Computed values

Experimentally, ZnO (P63mc) has a volume of 11.80 Å³/atom (diffraction). PBE+D4+U gives ZnO in F-43m a volume per atom of 11 Å³ per atom.